Simulation summary

triclinic Pb2SnF6 (lead tin fluoride) [P-1]; DFT-PBE; magnetic moment 0.00 μB/atom
cubic Be5Al3B4 (beryllium aluminum boride) [P-43m]; DFT-PBE; magnetic moment 0.00 μB/atom
orthorhombic ScW3Re2B4 (scandium tungsten rhenium boride) [Pmmm]; DFT (r2SCAN); magnetic moment 0.00 μB/atom
monoclinic Cs-Pb-Sn compound Cs4Pb4Sn5 [Cm]; DFT-PBE; magnetic moment 0.00 μB/atom
orthorhombic GdBO3 [Pnma]; DFT-PBE; magnetic moment 0.00 μB/atom; vs observed: GdBO3 (C2/c): saturation moment per atom = 1.32 μB (powder, 2 K, magnetisation saturated in 9 T)
tetragonal AgAuI2 (silver gold iodide) [I-42d]; r2SCAN+rVV10; magnetic moment 0.00 μB/atom
scheelite-type HfSiO4 [I41/a]; PBE0; magnetic moment 0.00 μB/atom
LaMnPO [P4/nmm]; r2SCAN+rVV10; magnetic moment 0.00 μB/atom
tetragonal KNaSiF6 [P42/mmc]; DFT-PBE; magnetic moment 0.00 μB/atom
trigonal PbPt2Te3 (lead platinum telluride) [P-3m1]; r2SCAN+rVV10; magnetic moment 0.00 μB/atom
Ra2AcSbO6 [I4/m]; DFT-PBEsol; magnetic moment 0.00 μB/atom
hexagonal Sc-Mn-Ga compound ScMnGa [P-62m]; DFT (r2SCAN); magnetic moment 0.00 μB/atom